Computed values

compound, symmetry, case, measured, theory, remark, result
RuNiSi2, P21, "+1.6% biaxial strain in the (100) plane, other dimensions held", -, DFT-PBE, -, strain energy per atom 8.995 meV atom⁻¹; avg. in-plane stress (+ = tension) 6.982 GPa
BaSrPd4P4, C2/m, -, -, DFT-PBE, -, mean atomic volume 19 A^3/atom
ZrPtS4, P2/m, -1.5% uniaxial strain along [010], -, PBE+D3(BJ), -, a-axis lattice constant 5.638 Å; length of lattice vector b 3.554 Å; lattice parameter c 5.851 Å; theoretical density 5.877 g cm⁻³; average nearest-neighbor distance ⟨d_NN⟩ 2.448 Å; shortest center-to-vertex distance in the Zr coordination polyhedron 2.545 Å
cubic SrF2, Fm-3m, -1.2% biaxial strain in the (110) plane, -, MACE-MPA-0 (machine-learned potential), -, strain energy per atom 1.826 meV atom⁻¹; avg. in-plane stress (+ = tension) -1.461 GPa
ordered W0.5Mo0.5S2, P-3m1, -3% biaxial strain in the (0001) plane, -, DFT (LDA), -, mean atomic volume 16 A^3/atom
Fe2CoNi, P2/m, "+2% uniaxial strain along [010], other dimensions held", -, DFT (LDA), -, total magnetic moment per atom 1.9 μB/atom
gallium monoarsenide (GaAs), R-3m, -, GaAs (F-43m): band gap 1.43 eV (bulk), DFT-PBEsol, doubtful: the gap is so narrow that the bands may be crossed or inverted, computed minimum direct energy gap 0.403 eV
ordered W0.5Mo0.5O3, P4mm, +0.8% uniaxial strain along [100], -, DFT-PBE, -, lattice parameter c 4.093 Å; theoretical density 5.376 g cm⁻³; average nearest-neighbor distance ⟨d_NN⟩ 1.817 Å; shortest center-to-vertex distance in the O coordination polyhedron 1.710 Å; distance from oxygen to the furthest atom in its first coordination sphere 1.911 Å; mean transverse normal strain -0.349 %
SrAl2HfO6, R32, at 4 GPa, -, mBJ, -, effective mass of electrons 0.85 m0
columbium carbide (NbC), P63/mmc, -, -, PW91, -, density of states within about 0.2 eV of the Fermi energy 0.481 states/eV per atom; average v_F 4.246 10⁵ m/s
copper aluminum dioxide (CuAlO2), R-3m, on the lattice of CuRhO2, "unstrained CuAlO2 (R-3m): electronic permittivity 3.6 (single crystal, along c, refractive index from interference fringes)", DFT-PBEsol, -, lowest zone-center optical phonon frequency (negative if imaginary) 156.1 cm⁻¹; mean electronic dielectric constant ε_∞ 5.275; long-wavelength index of refraction (isotropic average) 2.297; birefringence (n_e − n_o) -0.253
silver iron oxide (AgFeO2), C2/m, -, -, DFT-PBEsol, -, ΔE_f -0.8 eV atom⁻¹
AgCuAl2, P4mm, +1.5% uniaxial strain along [100], -, DFT-PBEsol, -, lattice parameter c 7.492 Å; theoretical density 6.276 g cm⁻³; average nearest-neighbor distance ⟨d_NN⟩ 2.659 Å; shortest center-to-vertex distance in the Ag coordination polyhedron 2.744 Å; distance from silver to the furthest atom in its first coordination sphere 2.843 Å; mean transverse normal strain -0.569 %
tetragonal lanthanum oxide chloride, P4/nmm, +3% biaxial strain in the (001) plane, -, HSE06@PBE, -, computed minimum direct energy gap 6.714 eV
Ga4N3As, P3m1, -, -, DFT-PBE, -, density of states within about 0.2 eV of the Fermi energy 0.129 states/eV per atom
GeSi2N4, Pm, +2.4% biaxial strain in the (100) plane, -, GFN1-xTB (tight binding), -, effective mass of electrons 0.86 m0